Calculated properties

[r2SCAN+rVV10] HgZn3Te4 [Pmn21]: mean atomic volume = 29.6 Å³ per atom
[r2SCAN+rVV10] CuGa6Sb7Te8Cl24 [P-1]: mean atomic volume = 30.0 Å³ per atom
[r2SCAN] Mo2.25Ta0.75B2 [P4/mbm], configurationally random alloy: mean atomic volume = 11.7 Å³ per atom
[r2SCAN] La1 O5 Ti2 [Pmmn]: mean atomic volume = 13.5 Å³ per atom
[r2SCAN] Si1 Zr2 [I4/mcm]: mean atomic volume = 19.4 Å³ per atom; vs observed: volume = 19.29 Å³/atom (diffraction)
[r2SCAN+U] Fe0.25Ni0.75WO4 [P2/c], configurationally random alloy: mean atomic volume = 10.8 Å³ per atom
[r2SCAN+rVV10] Cd0.896Zn0.104S [P63mc], random alloy: mean atomic volume = 24.4 Å³ per atom
[r2SCAN+rVV10] Pb0.745Sn0.255S [Fm-3m], random alloy: mean atomic volume = 25.9 Å³ per atom